Simulation summary

According to vdW-DF-cx, MnNi in P4/mmm has a formation energy of -0.16 eV per atom.
According to revPBE+D3, layered LiCoO2 in #166 has a c33 of 232 GPa, a c44 of 71.4 GPa and a c66 of 130 GPa.
According to B3LYP, GaP (gallium phosphide) has a clamped-ion dielectric permittivity ε(∞) of 9.19. When GaP (F-43m) is measured, the electronic permittivity is 9.11 (cubic).
According to hybrid DFT (HSE06), tetragonal HgF (mercury fluoride) in #139 has a formation energy of -1.27 eV per atom. Experimentally, HgF (I4/mmm) has a formation enthalpy of -485 kJ/mol for Hg2F2 (298 K).
According to DFT (LDA), BaDy2CuO5 in Pnma has a formation energy of -3.06 eV per atom.
According to DFT-PBE, IrSb3 in Im-3 has a V/N of 25.9 A^3/atom. As measured, IrSb3 (Im-3) has a volume of 24.76 Å³/atom (diffraction).
At the rVV10 level, monoclinic Li2ZrO3 in C2/c shows a V/N of 10.4 A^3/atom.
According to B3LYP, orthorhombic BaEr2ZnO5 (barium erbium zinc oxide) in #62 (remark: 4f levels left out) has a theoretical band gap of 5.09 eV.
According to r2SCANh, orthorhombic BiO(IO3) in #29 has a theoretical band gap of 3.66 eV. In the lab, it shows an optical gap of 3.13 eV (orthorhombic, powder, 298 K, indirect, UV-vis diffuse reflectance).
At the OFR2 level, stibnite Sb2S3 in Pnma shows a theoretical lowest direct bandgap of 1.42 eV. In the lab, it shows a smallest direct gap of 1.72 eV (single crystal, optical absorption).
According to vdW-DF-cx, monoclinic Li2In2SiSe6 in #9 has a lattice parameter a of 12.641 Å, a b lattice parameter of 7.344 Å, a lattice constant c of 12.602 Å and a β of 110.05 degrees. Experiment gives it a = 12.621, b = 7.379, c = 12.58 Å (single crystal, 296 K, single-crystal diffraction, on the paper's own axes).
At the r2SCAN+D4 level, CsMnBr3 in P63/mmc shows a V/N of 32.4 A^3/atom. In the lab, CsMnBr3 (P63/mmc) shows a volume of 32.76 Å³/atom (diffraction).
At the PBE0 level, pyrite-type OsTe2 shows a V/N of 21.8 A^3/atom. As measured, it has a volume of 21.81 Å³/atom (diffraction).
According to HSE06+D3, Heusler Pd2HfAl in #225 has a V/N of 15.6 A^3/atom.
According to hybrid DFT (HSE06), cubic CrN has a theoretical band gap of 1.45 eV.
At the DFT-PBE level, Ag3CuS2 in I41/amd shows a theoretical lowest direct bandgap of 0.24 eV. Experiment gives it an optical gap of 1.05 eV (jalpaite, I41/amd, optical reflectance).